Computed values

Within DFT-PBEsol, YNi4Ga (Cmmm) is found to have an atomic volume of 13.6 Å3/atom. Within DFT-PBEsol, CdHfN2 (I-42d) (lattice fixed to that of ZnHfN2) is found to have a static dielectric constant ε0 of 10.5. CaZnO2 (P4/mmm) was studied in r2SCAN+rVV10, where its atomic volume equals 12.1 Å3/atom. TiSiO4 (F-43m) (+1.5% (001) biaxial strain) was studied in DFT-PBEsol, where its energy difference ΔE with respect to the unstrained lattice equals 2.324 meV/atom and its mean in-plane stress σ∥ (positive = tensile) equals 1.275 GPa. Experiment gives Te (P3121) a shear modulus of 16 GPa (trigonal), a Young's modulus of 41 GPa, a C11 of 32.7 GPa (trigonal, single crystal), a C12 of 9 GPa (single crystal, 293 K, ultrasonic), a C13 of 24.5 GPa (single crystal) and a C33 of 72.2 GPa (trigonal, single crystal). Te (P3121) was studied in PET-OMAD-S (machine-learned potential), where its Hill shear modulus equals 26.37 GPa, its E_Hill equals 62.60 GPa, its C11 equals 50.37 GPa, its C12 equals 11.01 GPa, its C13 equals 28.44 GPa and its C33 equals 87.61 GPa. CuAl2Se4 (P-42m) was studied in rev-vdW-DF2 (remark: doubtful: it includes the strain energy of another functional's geometry), where its formation energy from the elements equals -0.63 eV per atom. Within DFT-PBEsol, InCu2Sn4 (R-3m) (+2% (11-20) biaxial strain) is found to have an atomic volume of 22.9 Å3/atom. Within MS-B86bl, YbOCl (R-3m) (at 2 GPa) (remark: 4f levels left out) is found to have a theoretical electronic band gap of 4.88 eV. When Mg2SiO4 (forsterite, Pnma) is measured, the refractive index is 1.63 (at 589 nm, single value) and the size of the birefringence is 0.035 (at 589 nm). Within DFT (r2SCAN), ringwoodite (Mg2SiO4) is found to have a min. optical phonon freq. at Γ (imag. as negative) of 209.7 cm^-1, a mean electronic dielectric constant ε∞ of 2.901, a n_avg (long-wavelength limit, mean over directions) of 1.703 and a birefringence Δn (ne − no) of 0.000. Within DFT-PBEsol, AgCuAl4 (P4/mmm) is found to have a density of states N(E) averaged over approximately EF ± 0.4 eV of 0.277 states/eV per atom and a maximum phonon frequency at Γ (simulation cell) of 320.0 cm^-1. When AlN (F-43m) is measured, the smallest direct gap is 5.93 eV (film, spectroscopic ellipsometry). rocksalt AlN (external pressure of 15 GPa) was studied in r2SCANh, where its theoretical minimum direct band gap equals 8.164 eV. Within DFT (r2SCAN), LaYCu2O4 (P-3m1) is found to have a min. optical phonon freq. at Γ (imag. as negative) of 33.51 cm^-1, a mean electronic dielectric constant ε∞ of 4.625, a n_avg (long-wavelength limit, mean over directions) of 2.151 and a birefringence Δn (ne − no) of -0.140.